Benchmark for C5H7N11O6 (P-1)

Volume
- lab: 9.97 Å³/atom (150 K, diffraction)
- calculated, HSE06+D3(BJ): 10.18 Å³/atom
- calculated, r²SCAN+D3(BJ): 9.745 Å³/atom
- calculated, rVV10: 9.796 Å³/atom
- calculated, PET-OMAD-S+D3(BJ) (machine-learned potential): 9.93 Å³/atom
- calculated, SCAN+rVV10: 9.402 Å³/atom
- calculated, r²SCAN+rVV10: 9.5 Å³/atom